First-principles data

- trigonal Au5In2Sb2 in P-3m1: DFT (r2SCAN) atomic volume 23 Å^3/atom
- tetragonal Ac4Cd4As3PO4 in I4mm: SevenNet-0 (machine-learned potential) atomic volume 22 Å^3/atom
- rhombohedral RbBS2 in R-3c: DFT (r2SCAN) atomic volume 28 Å^3/atom; vs measured: volume 26.48 Å³/atom (diffraction)
- tetragonal bismuth antimonate in I4_1/a: DFT (r2SCAN) atomic volume 14 Å^3/atom; vs measured: BiSbO4 (C2/c): volume 12.86 Å³/atom (293 K, diffraction)
- orthorhombic InPd4Bi2Sb in Imm2: N12 atomic volume 21 Å^3/atom
- monoclinic Ag2HgSiS3Se in Cm: PET-MAD-S 1.6 (machine-learned potential) atomic volume 23 Å^3/atom
- ZrSe5 in Cmcm: optB88-vdW atomic volume 27 Å^3/atom
- LaCdGa3 in F222: MACE-MPA-0 (machine-learned potential) atomic volume 22 Å^3/atom
- MoCu2Ru2Ni3 in Pmm2: PET-OMat-S (machine-learned potential) atomic volume 13 Å^3/atom
- TaW2Mo4 in I4mm: EAM (force field) atomic volume 16 Å^3/atom
- ScZr2Bi in Cmcm: PET-OMAD-S (machine-learned potential) atomic volume 23 Å^3/atom
- trigonal SnZnSSe in P3m1: rVV10 atomic volume 27 Å^3/atom
- TaV5C6 in C2/m: DFT (PBEsol) atomic volume 9 Å^3/atom
- cubic Ba2LaRuO6 in Fm-3m: SevenNet-l3i5 (machine-learned potential) (remark: not the ground state) atomic volume 16 Å^3/atom; vs measured: Ba2LaRuO6 (P-1): volume 15.59 Å³/atom (diffraction)
- orthorhombic ordered KNa1.5Li0.5NiO2 in C222: PET-OMat-S (machine-learned potential) atomic volume 16 Å^3/atom
- Heusler ScAu2Al: DFT (r2SCAN) atomic volume 18 Å^3/atom
- Sn3GeSi2 in I-4m2: DFT (r2SCAN) atomic volume 28 Å^3/atom
- L12 Pd3Cu: DFT (PBEsol) atomic volume 14 Å^3/atom
- hexagonal TaPd3 in P6_3/mmc: vdW-DF3-opt2 atomic volume 15 Å^3/atom; vs measured: TaPd3 (I4/mmm): volume 15.01 Å³/atom (diffraction)
- tetragonal YCu4Ga2 in I4/mmm: DFT (r2SCAN) atomic volume 15 Å^3/atom
- Hf3Ir5 in Pbam: SevenNet-0 (machine-learned potential) atomic volume 17 Å^3/atom
- monoclinic In3AlGa2P6 in Cm: DFT (PBEsol) atomic volume 23 Å^3/atom
- PtPd3Te2Se6 in P1: r2SCAN+D3(BJ) atomic volume 21 Å^3/atom
- Ba3Sc2O6 in I4/mmm: rigid-ion Morse (force field) atomic volume 17 Å^3/atom